Calculated properties

BiMnO3 (space group C2/c) by r2SCAN+U+rVV10 → V/N 12.3 Å³/atom
Cs2BeSiS4 (space group C2) by PBE → V/N 30.1 Å³/atom
monoclinic LiY₂SbO₆ (space group P2₁/c, No. 14) by PBE → V/N 12.3 Å³/atom
trigonal K₂Ba₂Te₂O₉ (space group P3̄m1, No. 164) by HSE06 → V/N 15.1 Å³/atom
Na3Mn2O5 (space group P-1) by r2SCAN+U → V/N 10.4 Å³/atom
trigonal CsScMo₂O₈ (space group P3̄m1, No. 164) by r2SCAN+U → V/N 19.9 Å³/atom
monoclinic Ba₂Pd₃O₄Cl₂ (space group C2/m, No. 12), no spin by r2SCAN+rVV10 → V/N 20.4 Å³/atom
orthorhombic K₂FeSe₂ (space group Ibam, No. 72) by r2SCAN+rVV10 → V/N 28.3 Å³/atom
hexagonal Li₃Sb (space group P6₃/mmc, No. 194) by PBE → V/N 19.7 Å³/atom [experiment: volume 19.88 Å³/atom (diffraction)]
monoclinic Cs₂Ag₂F₁₁ (space group Cm, No. 8) by r2SCAN → V/N 19.6 Å³/atom
hexagonal CoRh (space group P6̄m2, No. 187) by r2SCAN → V/N 12.6 Å³/atom
monoclinic Li₄CoFeO₆ (space group Cm, No. 8) by r2SCAN → V/N 10.6 Å³/atom
orthorhombic TiSnSe₃ (space group Pnma, No. 62) by r2SCAN+rVV10 → V/N 24.6 Å³/atom
Sr2MnO4 (space group I4/mmm) by r2SCAN+rVV10 → V/N 12.6 Å³/atom [experiment: volume 12.80 Å³/atom (diffraction)]
orthorhombic KNiO₂ (space group Pna2₁, No. 33) by r2SCAN+U → V/N 15.1 Å³/atom
rhombohedral Na₂Ti₃Br₈ (space group R3̄m, No. 166) by r2SCAN+rVV10 → V/N 27.5 Å³/atom
tetragonal Mg₇Ag (space group P4/mmm, No. 123) by r2SCAN → V/N 21.5 Å³/atom
Ti6PbBi (space group Pm-3) by PBEsol → V/N 17.9 Å³/atom
Mn2CuPSe (space group P-6m2) by r2SCAN → V/N 16.6 Å³/atom
tetragonal TbOBr (space group P4/nmm, No. 129) by PBE → V/N 23.5 Å³/atom
monoclinic Mg₂FeO₄ (space group C2/c, No. 15) by r2SCAN+U → V/N 10.5 Å³/atom
rhombohedral KNbV₂O₈ (space group R3̄, No. 148), no spin by r2SCAN → V/N 14.9 Å³/atom
monoclinic ZrTe₃ (space group P2₁/m, No. 11) by PBE → V/N 31.0 Å³/atom [experiment: volume 28.95 Å³/atom (293 K, diffraction)]
CaZnAl (space group P63/mmc) by r2SCAN → V/N 21.8 Å³/atom
HgCr2O4 (space group Fd-3m) by PBEsol → V/N 11.5 Å³/atom [experiment: volume 11.53 Å³/atom (293 K, diffraction)]
Cu2Cr2O7Cl2 (space group C2/m) by r2SCAN → V/N 18.4 Å³/atom
rhombohedral BaBi₂Te₂Se₂ (space group R3̄m, No. 166) by rev-vdW-DF2 → V/N 34.0 Å³/atom
monoclinic ScCm₃O₆ (space group P2₁/c, No. 14) by r2SCAN → V/N 14.3 Å³/atom
orthorhombic La₂IrSi₂ (space group Pbam, No. 55) by PBE → V/N 21.3 Å³/atom
tetragonal Ba₂InO₃F (space group P4/nmm, No. 129) by r2SCAN+rVV10 → V/N 17.1 Å³/atom
elpasolite Rb₂NaCrF₆ by r2SCAN+U → V/N 14.8 Å³/atom [experiment: volume 14.91 Å³/atom (diffraction)]
orthorhombic YCu₂BS₄ (space group Ama2, No. 40) by PBE → V/N 17.1 Å³/atom